Within r²SCAN, MnCr3O6 [P21] is found to have a volume of 10 Å³ per atom.
tetragonal Nb3Ir5 [I4/mmm, tetragonal] was studied in r²SCAN, where its density equals 16.83 g/cm³, its energy above competing phases equals 24 meV/atom, its cohesive energy equals 7.48 eV/atom and its states at Fermi level equals 0.44 per eV per atom.
Within r²SCAN+rVV10, cubic KTcO3 [Pm-3m, cubic] is found to have a bulk modulus of 206 GPa.
Within r²SCAN, rhombohedral Zr26Pd21Cu5Sn26 [R3, rhombohedral] is found to have a magnetic moment of 0.0 μB per atom.
beta′-MoO3 [P21/c] was studied in HSE06, where its calculated band gap equals 2.8 eV. In the lab, MoO3 (orthorhombic, Pnma) shows a band gap of 3.03 eV (powder, UV-vis diffuse reflectance).
rhombohedral SrCaBN2I [R3m, rhombohedral] was studied in r²SCAN, where its density equals 3.73 g/cm³ and its cohesive energy equals 4.96 eV/atom.
monoclinic Cu5ZnRuV6O23 [P21, monoclinic] was studied in r²SCAN+U+rVV10, where its largest atomic moment equals 1.05 μB and its magnetisation equals 0.20 T.
monoclinic Mg2Ni3O8 [C2/m, monoclinic] was studied in r²SCAN+U, where its density equals 4.68 g/cm³ and its energy above competing phases equals 74 meV/atom.
Within r²SCAN, an orthorhombic Ni4GeSi(010) slab [Pmn21, orthorhombic] (another termination, nonmagnetic calculation) is found to have a surface energy of 1.7 J/m².
Li2ZnMo2O8 [R3] was studied in r²SCAN, where its bulk modulus equals 22 GPa.
The (11-1) surface of Cs3SnTe3 [C2/c] was studied in r²SCAN (remark: may be polar), where its surface energy equals 0.2 J/m².
orthorhombic CaCr2O4 [Pnma, orthorhombic] was studied in r²SCAN, where its calculated least direct gap equals 2.76 eV.